Computed values

the study of adsorption in HSE06+D4 (starting from r²SCAN's structures) gives the stannite CuZn2InS4(102) surface a difference in adsorption energies ΔE_ads(O) − ΔE_ads(S) from D4-corrected HSE06 of 1.865 eV.
G0W0 with spin-orbit coupling predicts that Sr3Al2O6 (R-3) has a calculated band-gap energy of 6.0 eV. In experiments on Sr3Al2O6 (Pa-3), the band gap is 6.3 eV.
DFT-r2SCAN predicts that SrPtIn4 (Cmcm) has a formation energy from the elements of -0.6 eV/atom.
r²SCAN+rVV10 gives the Hg3In2Se6(11-20) surface (R3) a surface energy σ of 0.4 J/m2.
DFT-r2SCAN predicts that Li2IrSi3 (P63/mmc) has a net magnetization of 0.0 μB per atom.
r²SCAN+rVV10 gives TlAgO2 (R-3m) a net magnetization of 0.0 μB per atom.
a hybrid's calculation of manganese's light (HSE06 ΔSCF on r²SCAN+U's structure, scaled to measurement) gives MgCdSeS (Pna21) a Mn²⁺ photoluminescence (PL) energy of 2.189 eV.
DFT-r2SCAN gives the (211) surface of cubic perovskite BaNbO3 (Pm-3m) a work function φ of 2.5 eV.
HSE06+D3 predicts that ZrSnO3 (R-3) has a formation energy from the elements of -2.5 eV/atom.
DFT-HSE06 predicts that CaSmAlO4 (I4mm) (remark: 4f levels left out) has a calculated Eg (direct) of 5.38 eV.
DFT-HSE06 gives CuAlTeS (Cc) a calculated Eg (direct) of 2.51 eV, a calculated band gap with SOC of 2.45 eV, a density of 4.56 g/cm^3 and a decomposition energy ΔEd (compound minus competing phases) of 43 meV/atom.
DFT-r2SCAN predicts that the Ag2InAlO4(11-1) surface (P2/m) has an ionisation energy of 5.3 eV.
DFT-HSE06 predicts that PbYCuS3 (Pnma) has a calculated band-gap energy of 2.5 eV.
DFT-HSE06 predicts that Gd3ScTa12O36 (Cm) has a calculated band gap with SOC of 4.86 eV.
r²SCANh predicts that Sc16WMo7O48 (Fmmm) has a net magnetization of 0.0 μB per atom.
DFT-r2SCAN gives SrB2O4 (Pbcn) a formation energy from the elements of -2.9 eV/atom.